Cr2V3B6 (space group Cmmm) by r2SCAN -> bulk modulus B_0 303 GPa
As (space group R-3m), gap: own, wavelength: 248, period: 100, width: 30, height: 150 by Meep, on r2SCAN -> wire-grid polarizer extinction ratio at 248 nm 34.2 dB, wire grid polarizer transmission (248 nm) 45 %
HfIr2Si (space group Cmcm) by r2SCAN -> ratio of the second-largest to the largest principal plasma energy 0.58, α_sol (flat surface) 48 %, visible light transmittance of a film 200 nm thick 0.00 %, −ε_1/ε_2 at 555 nm 0.00, reflectivity at 555 nm 49 %, polarised reflectance contrast ΔR at 555 nm 3 points
chalcopyrite ZnGeP2 (space group I-42d) by HSE06+D3 -> calculated bandgap 1.87 eV [lab value: band gap 2.2 eV (chalcopyrite, 0 K, direct)]
NiCeTeO6 (103) surface (space group P4_2nm) by r2SCAN+U -> surface energy γ 1.19 J/m^2
GaLuO3 (space group P6_3cm), temperature: 300, mass of: Lu, mass: 70.0 by Boltzmann equation in r2SCAN, with Lu's mass set to 70 -> coherence fraction κ_C/(κ_P + κ_C) at 300 K from r2SCAN BTE calculations with one element's mass modified 5.05 %, four-phonon contribution to the total scattering rate of heat-carrying phonons at 300 K with one element's mass modified (BTE, r2SCAN) 2.7 %, Λ_50 at 300 K (phonon BTE, r2SCAN, mass of one element changed) 119.8 nm, κ_ph,a (300 K, r2SCAN BTE, modified mass for one atomic species) 14.21 W m-1 K-1, b-axis lattice thermal conductivity at 300 K (BTE, r2SCAN) with the atomic mass of one element changed 14.21 W m-1 K-1, r²SCAN Boltzmann transport lattice thermal conductivity κ_lat along c at 300 K with an artificial mass for one element 19.18 W m-1 K-1
Fe15Cr2Sm2 (11-20) surface (space group R-3m) by r2SCAN -> surface energy γ 1.96 J/m^2
Heusler InCu2Er (331) surface by r2SCAN -> surface energy γ 1.45 J/m^2
CuLuTe2 (space group P3m1) by r2SCANh -> cell volume per atom 27.5 Å3/atom
PbIn2S4 (space group Pnma) by r2SCAN+rVV10 -> cell volume per atom 22.2 Å3/atom [lab value: volume 22.13 Å³/atom (diffraction)]
Cu2CaSrO4 (space group P4/mmm) by r2SCAN+U -> cell volume per atom 12.4 Å3/atom
B1 LuN by r2SCAN -> cell volume per atom 13.3 Å3/atom [lab value: volume 13.53 Å³/atom (diffraction)]
YMgZn2 (space group Fm-3m), (211) surface by r2SCAN -> work function 3.51 eV
Cu2NiTeO6 (space group Ibca), temperature: 300 by r2SCAN+U (remark: without scattering by spins) -> maximum directional κ_L at 300 K from the r2SCAN+U phonon Boltzmann transport equation 1.74 W m-1 K-1, orientation-averaged κ_ph at 300 K with all elements monoisotopic (Boltzmann transport, r2SCAN with a Hubbard U correction) 1.66 W m-1 K-1, a-axis lattice thermal conductivity κ_lat at 300 K (r2SCAN+U, phonon BTE) 1.61 W m-1 K-1, lattice thermal conductivity along the b axis at 300 K (BTE, r2SCAN+U) 1.74 W m-1 K-1, r²SCAN+U Boltzmann transport lattice thermal conductivity κ_lat along [001] at 300 K 1.63 W m-1 K-1
FeAs4 (space group C2/m) by r2SCAN -> bulk modulus B_0 110 GPa
CuHg2BS4 (space group I-4), temperature: 300, mass of: B, mass: 114.8 by Boltzmann equation in the hybrid HSE06, with B's mass set to 114.8 -> orientationally averaged κ_ph at T = 300 K from the BTE with HSE06 force constants and an artificial mass for one element 1.19 W m-1 K-1, largest principal value of the HSE06 BTE lattice thermal conductivity tensor at 300 K after mass substitution on one element 1.27 W m-1 K-1, lowest directional κ_L at 300 K from the HSE06 phonon Boltzmann transport equation with one element's mass modified 1.02 W m-1 K-1, ratio of maximum to minimum directional lattice thermal conductivity at 300 K from the Boltzmann transport equation with HSE06 and a modified atomic mass for one element 1.25, HSE06-BTE mean phonon thermal conductivity κ_ph at 300 K with no isotope disorder and the mass of one element substituted 1.19 W m-1 K-1, average phonon linewidth-to-frequency ratio at 300 K from the HSE06 Boltzmann transport equation with the mass of one element altered 3.68 %